With SevenNet-l3i5 (machine-learned potential), we obtain for tetragonal Ta4Nb7Mo in I4/mmm an enthalpy of formation of -0.03 eV per atom.
With SevenNet-0 (machine-learned potential), we obtain for Ti3CO8 in P1 (remark: doubtful: the cell is unstable against strain in DFT) a Hill shear modulus of 9.52 GPa, a Young's modulus (Voigt–Reuss–Hill average) of 25.76 GPa, a Voigt-Reuss-Hill Poisson ratio ν_VRH of 0.353, an isotropic aggregate V_P of 4.632 km s⁻¹, a shear sound speed (polycrystalline) of 2.205 km s⁻¹ and a θ_D from the mean sound velocity of 271.8 K.
Calculations on monoclinic Cd2SiO4 (cadmium orthosilicate) in C2/m with MACE-MPA-0+D3(BJ) (machine-learned potential) yield an enthalpy of formation of -1.79 eV per atom.
Calculations on orthorhombic Ta2NbPtS8 in Pmm2 with r2SCAN+D3(BJ) yield a volume of 19.5 Å³ per atom.
With WC, we obtain for ZrRuTe in F-43m an electron effective mass of 0.37 m_e.
Calculations on rhombohedral Pb5Se4Te in R-3m (under biaxial strain of +2% in the (0001) plane) with PBEsol yield a min. optical phonon freq. at Γ (imag. as negative) of 27.20 1/cm.
With HSE12+SOC, we obtain for cubic Na3TeF in Pm-3m (under biaxial strain of -2.4% in the (001) plane) a volume of 19.8 Å³ per atom.
With HLE17, we obtain for tetragonal K2Na2STe in P4mm (remark: doubtful) a direction-averaged hole mass m_h (harmonic mean) of 1.159 m_e.
With r²SCAN, we obtain for Na2Cu2TiTe4 in C2/m an enthalpy of formation of -0.68 eV per atom.
With PBEsol, we obtain for orthorhombic RbInSe in Cmcm (uniaxially strained by -1% along [010]) a ΔE vs. the undeformed cell of 0.439 meV/atom and an axial stress under uniaxial loading (tensile positive) of -0.429 GPa.
Calculations on cubic Mg3NF3 in Pm-3m with PET-OMAD-S (machine-learned potential) (remark: without LO-TO splitting) yield a highest Γ-point phonon frequency of 591 1/cm.
Calculations on trigonal Na2ThAs2 in P-3m1 (under biaxial strain of -1.2% in the (11-20) plane) with r2SCAN+SOC yield a ΔE vs. the undeformed cell of 2.247 meV/atom and an avg. in-plane stress (+ = tension) of -1.160 GPa.
With Tersoff (force field), we obtain for tetragonal GeSi3 in P-4m2 (under biaxial strain of -1.5% in the (001) plane) a volume of 20.3 Å³ per atom.
Calculations on rhombohedral Bi2Se3 (bismuth(III) selenide) in R-3c (in the unit cell of Bi2S3) with rev-vdW-DF2 yield a computed band-gap energy of 0.33 eV. Measurements on unstrained Bi2Se3 (trigonal layered, R-3m) find a band gap of 0.2 eV (optical measurement).
With r²SCAN, we obtain for L21 TaCo2Ga (under biaxial strain of -2.4% in the (001) plane) a min. optical phonon freq. at Γ (imag. as negative) of 177.3 1/cm.
Calculations on tetragonal TiZnRhGa in I-4m2 with HSE06 (remark: doubtful: the gap is so narrow that the bands may be inverted) yield a direction-averaged hole mass m_h (harmonic mean) of 0.741 m_e.
Calculations on wurtzite gallium(III) nitride in P63mc with HISS (remark: without LO-TO splitting) yield a highest Γ-point phonon frequency of 745 1/cm. Measurements on GaN (P63mc) find a highest zone-centre phonon of 692 cm⁻¹ (300 K, inelastic x-ray scattering).
With MN15, we obtain for monoclinic BaSr2CaTe4 in P2/m a computed smallest valence-to-conduction band gap at the same k-point of 3.434 eV.
With r²SCAN, we obtain for cubic VFeCoSi in F-43m an enthalpy of formation of -0.41 eV per atom.
Calculations on CuAu2Zn in P4mm with PBEsol yield a C44 of 67.31 GPa, a directionally averaged bare plasma frequency of 8.051 eV, a bare in-plane plasma frequency ω_p,ab of 8.180 eV, a c-axis Drude plasma frequency of 7.786 eV, a ρ × λ (directional average) of 8.878 10⁻¹⁶ Ω m² and an in-plane ρ_0 × λ (⊥ c) of 8.515 10⁻¹⁶ Ω m².
With DSH, we obtain for tetragonal Na2ZnSiS4 in I-4 (in the unit cell of Na2ZnSiSe4) a computed smallest valence-to-conduction band gap at the same k-point of 4.821 eV.
With r2SCAN+D3(BJ), we obtain for trigonal Sn4HfS4Se6 in P3m1 a volume of 24.8 Å³ per atom.
Calculations on ZrPd2Sn in P63/mmc with r2SCAN+rVV10 yield a N(E) within ~0.2 eV of E_F of 0.595 states/eV per atom.
Calculations on tetragonal ZnSc2SnN4 in I-4 with PBEsol yield a volume of 13.8 Å³ per atom.